Simulation summary

monoclinic C4H4O2 in P21, No. 4, at p = 1 GPa
functional: LDA
calculated minimum vertical band gap: 3.390 eV

triclinic C12H4F4Cl2O2 in P-1, No. 2
functional: r²SCAN+D3(BJ)
remark: doubtful
electron band mass: 2.56 m_0

monoclinic C6 Cl2 N2 S4 in P21/c, No. 14, at p = 6 GPa
functional: r²SCAN+D3(BJ)
atomic volume: 14 A^3/atom
experiment: C6 Cl2 N2 S4 (P21/c) at ambient pressure: volume 16.90 Å³/atom (293 K, diffraction)

orthorhombic Al1 Ba3 Ge1 Sn2 in Imm2, No. 44
functional: r2SCAN
crystallographic density Dx: 5.065 g/cm^3
average nearest-neighbor distance: 3.051 Å
cell length a: 4.581 Å
lattice parameter b: 5.232 Å
unit cell dimension c: 20.49 Å
⟨d⟩ from the Ge site to its 3 NNs: 2.691 Å

monoclinic Ge1 S3 Sr2 in C2/c, No. 15, at the lattice parameters of Sr2SnS3
functional: evGW0@PBEsol
calculated E_gap: 3.3 eV

tetragonal Mn1 Os1 Se2 in P-4m2, No. 115
functional: rev-vdW-DF2
atomic volume: 20 A^3/atom

tetragonal Ag1 Ba1 O4 P1 in P-42c, No. 112
functional: PBEsol
photon energy at which the absorption coefficient reaches 10 μm⁻¹: 5.453 eV
reflectance (589 nm): 8.085 %
real part of the complex refractive index at 589 nm: 1.795
imaginary part of the refractive index at 589 nm: 0.000
real part of the complex refractive index at 193 nm: 2.136
imaginary part of the refractive index at 193 nm: 0.586

Zr6B3N2 in C2/m
functional: MACE-MPA-0 (machine-learned potential)
enthalpy of formation: -1.0 eV atom⁻¹

orthorhombic CuGeO3 in Pmma
functional: optB88-vdW
remark: doubtful: the run may have ended in a false, metastable or unconverged electronic or spin state
net spin moment: 0.0 Bohr magnetons per atom

tetragonal Ba2 O6 Ta1 Ti1 in P4/mmm, No. 123
functional: r2SCAN
enthalpy of formation: -3.3 eV atom⁻¹

hexagonal Na1 Sc1 Te2 in P63/mmc, No. 194
functional: HSE12s
atomic volume: 29 A^3/atom

trigonal Nb2 S8 W1 Zr1 in P3m1, No. 156
functional: rev-vdW-DF2
electronic density of states near the Fermi level (within about 0.4 eV): 0.458 states/eV per atom